First-principles data

At the HSE level, double perovskite Sr2CaTeO6 shows a theoretical bandgap of 5.48 eV. Experimentally, it has a band gap of 3.75 eV (monoclinic double perovskite, ceramic, UV-vis diffuse reflectance).

At the HSE level, Rh2UO6 (space group P42/mnm) shows a theoretical bandgap of 2.06 eV.

According to rev-vdW-DF2, ScInTe3 (space group #36) has a theoretical bandgap of 0.34 eV.

According to DD-RSH-CAM with spin-orbit coupling, Ag4HgGe2S7 (space group #9) has a theoretical bandgap of 2.02 eV.

At the HSE level, AcAlO3 (space group #221) shows a theoretical bandgap of 5.59 eV.

According to HSE06 with spin-orbit coupling, Pb4Bi2Te7 (space group #166) has a theoretical bandgap of 0.00 eV.

At the HSE level, ordered CdGe0.5Si0.5As2 (space group #82) shows a theoretical bandgap of 0.93 eV.

According to HSE, CuIn31P32 (space group #215) has a theoretical bandgap of 0.00 eV.

At the HSE level, Ca7Ce8CrRe8H48 (space group F-43m) shows a theoretical bandgap of 1.02 eV.

At the HSE level, KLa5Se8 (space group #82) shows a theoretical bandgap of 2.47 eV.

At the HSE level, Al2O3 (aluminum oxide) (space group #9) shows a theoretical bandgap of 5.74 eV. When Al2O3 (phase not stated) is measured, the band gap is 9.1 eV (single crystal, from linear temperature dependence to 0 K, VUV reflectance).

At the r²SCAN level, Cu2MgSnTe4 (space group #121) shows a theoretical bandgap of 0.38 eV.